GW (G0W0 from PBE) predicts that SnSe$_2$ (stannic selenide) in I$\bar{4}$2d has a calculated smallest direct gap of 1.872 eV. Measurements on SnSe2 (P-3m1) find a smallest direct gap of 1.62 eV (optical measurement). DFT (LDA) gives Ge$_2$S$_5$SbSc in P3m1 a calculated bandgap of 0.52 eV. PET-MAD-S 1.6 (machine-learned potential) predicts that HgMgS$_2$ in R3m (-2.4% strain along the [11$\bar{2}$0] axis, no transverse cell relaxation) has a strain energy per atom of 3.680 meV/atom and a uniaxial stress σ (positive in tension) of -2.034 GPa. DFT-PBEsol gives KS$_3$SeTeY$_3$ in P$\bar{6}$ an electron effective mass of 0.53 m_e. DFT-PBEsol predicts that Co$_3$PtSi$_4$ in Amm2 (+1% (010) biaxial strain) has a longest Co–neighbour distance in the first coordination sphere of 2.865 Å and an out-of-plane strain ε$_⊥$ for the (010) orientation of -1.333 %. SevenNet-0 (machine-learned potential) predicts that Bi$_4$IO$_4$P in C2/m has a volume of 19.8 Å3/atom. DFT-PBEsol predicts that In$_2$S$_3$ (diindium trisulfide) in Cc has a theoretical density of 4.251 g/cm3, an average nearest-neighbor distance of 2.458 Å, a lattice parameter along the a axis of 11.97 Å, a b of 6.936 Å, a lattice parameter c of 7.350 Å and a conventional-cell β of 123.5 °. Experimentally, In2S3 (β, I41/amd) has a density of 4.63 g/cm³ (300 K). DFT-PBEsol gives Al$_5$Cu$_2$Ni$_2$Rh in Cm (shear strain of +4.5% between the [001] and [010] directions) an average nearest-neighbor distance of 2.416 Å, a shortest Rh–neighbor distance in the first coordination shell of 2.431 Å and a longest Rh–neighbour distance in the first coordination sphere of 2.878 Å. LAK gives ZrPd4Te5Se5 in P3m1 (remark: doubtful: it includes the strain energy of another functional's geometry) an E$_{form}$ of -0.30 eV atom⁻¹. PBE+D3(BJ) gives Al$_2$AsSb in P3m1 (+1% strain applied along the [0001] axis) a harmonic average of the effective mass of holes over crystal directions of 0.228 m_e, a strain energy per atom of 0.945 meV/atom and a uniaxial stress σ (positive in tension) of 1.172 GPa. DFT-PBE predicts that α-zirconium in P6$_3$/mmc (+2% (10$\bar{1}$0) biaxial strain) has a DOS near E$_F$ (about ±0.2 eV) of 1.102 states/eV per atom, an average electron speed at the Fermi level of 3.155 10⁵ m/s, a strain energy per atom of 9.549 meV/atom and a ⟨σ$_∥$⟩ (tension positive) of 3.163 GPa. DFT-PBEsol predicts that BCCo in P$\bar{6}$m2 has a net magnetic moment μ of 0.54 μ_B/atom. DFT-PBE gives Al$_2$GaN$_3$ in Cm a calculated bandgap of 3.15 eV. Experimentally, Al2GaN3 (alloy, P63mc) has a band gap of 4.87 eV (film, optical transmittance and reflectance). rigid-ion Morse (force field) gives MgZnO2 in R-3m an E − E(Cm) of -95.47 meV/atom. DFT-PBE gives Co$_3$F$_8$Zn in P2/m (-1.5% strain applied along the [010] axis) a largest single-site spin moment (m$_{max}$) of 2.705 μB, a strain energy per atom of 1.069 meV/atom and a uniaxial stress σ (positive in tension) of -1.762 GPa. PBE+D3(BJ) predicts that S$_5$Se$_3$W$_4$ in Pm (Pm atomic arrangement with 25% mixed pairs) has a lattice parameter along the a axis of 5.538 Å, a b of 3.198 Å, a lattice parameter c of 12.38 Å, a theoretical density of 8.581 g/cm3, an average nearest-neighbor distance of 2.439 Å and a conventional-cell β of 90.01 °. DFT-PBEsol gives 2H-zinc monosulfide (remark: without LO-TO splitting) a maximum zone-center phonon frequency (no LO-TO splitting) of 337 1/cm. In experiments on ZnS (F-43m), the highest zone-centre phonon is 278 cm⁻¹ (at 16 K, by Raman scattering). PET-MAD-S 1.6 (machine-learned potential) gives Ti2NbN3 in C2/m a volume of 9.9 Å3/atom. DFT-PBEsol gives Te$_8$WZr in P422 a volume of 28.9 Å3/atom. DFT-r2SCAN gives Lu$_2$NbO$_8$Ta in Immm (+2.4% strain applied along the [001] axis) a calculated smallest direct gap of 2.852 eV. PBE+D3 gives Cd$_2$MgSe$_4$Zn in P222$_1$ an electron effective mass of 0.11 m_e. DFT-r2SCAN gives Ge3C in P63mc (remark: doubtful: it includes the strain energy of another functional's geometry) an E$_{form}$ of 0.57 eV atom⁻¹. HSE03 gives InO$_6$Sc$_2$Y in R3 (+1.5% (0001) biaxial strain) a calculated smallest direct gap of 4.758 eV. PET-MAD-S 1.6 (machine-learned potential) predicts that CGe$_2$Si in Cm (+4.5% strain applied along the [001] axis) has a volume of 16.4 Å3/atom. DFT-PBEsol gives O$_3$PbZr$_2$ in P$\bar{6}$m2 a lattice parameter along the a axis of 3.135 Å, a lattice parameter c of 10.11 Å, a theoretical density of 8.444 g/cm3 and an average nearest-neighbor distance of 2.327 Å. r2SCAN+rVV10 predicts that B$_3$InN$_2$P$_2$ in P2$_1$/m (remark: doubtful: it includes the strain energy of another functional's geometry) has an E$_{form}$ of -0.07 eV atom⁻¹. PET-MAD-S 1.6 (machine-learned potential) predicts that C$_5$HfSi$_4$ in R3m has an E$_{form}$ of -0.22 eV atom⁻¹. TPSS gives CPb$_2$Si in Cm (remark: doubtful: it includes the strain energy of another functional's geometry) an E$_{form}$ of 0.69 eV atom⁻¹. PW91 predicts that AlCoMnNb in F$\bar{4}$3m (-1.5% biaxial strain parallel to (001), zero out-of-plane strain) has a strain energy per atom of 9.430 meV/atom and a ⟨σ$_∥$⟩ (tension positive) of -7.682 GPa. MACE-MPA-0 (machine-learned potential) predicts that GaIn$_3$Te$_4$ in I422 (remark: without LO-TO splitting) has a maximum zone-center phonon frequency (no LO-TO splitting) of 181 1/cm. DFT-PBE predicts that tetragonal barium metatitanate in P4mm (+1% strain applied along the [001] axis) has a lattice parameter along the a axis of 3.983 Å, a theoretical density of 5.780 g/cm3, an average nearest-neighbor distance of 2.089 Å, a shortest O–neighbor distance in the first coordination shell of 1.817 Å, a longest O–neighbour distance in the first coordination sphere of 2.002 Å and an average transverse strain of -0.209 %. Measurements on unstrained BaTiO3 (P4mm) find a density of 6.02 g/cm³ (300 K). Measurements on unstrained BaTiO3 (tetragonal, P4mm) find a = 3.994, c = 4.022 Å (polycrystal, X-ray diffraction). DFT-PBEsol predicts that In in P6/mmm has a theoretical density of 7.446 g/cm3, an average nearest-neighbor distance of 3.092 Å, a lattice parameter along the a axis of 5.341 Å, a lattice parameter c of 3.109 Å and a mean first-shell distance at the In site of 3.334 Å. In the lab, In (A6, I4/mmm) shows a density of 7.31 g/cm³ (298 K).